Computed values

[r2SCAN+D3(BJ)] ZrSn2S4Se2 in P3m1, at 4 GPa: V/N = 22 A^3/atom
[r2SCAN+rVV10] AlB2-type TiB2 in P6/mmm, -1.5% uniaxial strain along [11-20]: V/N = 8 A^3/atom [experimental value: unstrained TiB2 (P6/mmm): volume = 8.59 Å³/atom (diffraction)]
[mBEEF] tetragonal GaPt₂Zn in #139: V/N = 14 A^3/atom
[SOGGA11] monoclinic In₆CdZn₂Y₃ in #12, +1% [010] uniaxial strain: V/N = 25 A^3/atom
[r2SCAN] tetragonal Bi₂MgCaCs₂ in #115: V/N = 42 A^3/atom
[SevenNet-0 (machine-learned potential)] tetragonal ZnNiPtTi in #119, -2.25% [100] uniaxial strain: V/N = 14 A^3/atom
[PET-MAD-S 1.6 (machine-learned potential)] SrAu2Si2 in I4/mmm: V/N = 20 A^3/atom [experimental value: volume = 19.36 Å³/atom (diffraction)]
[PET-OMAD-S (machine-learned potential)] tetragonal PtCaBN in #129: V/N = 13 A^3/atom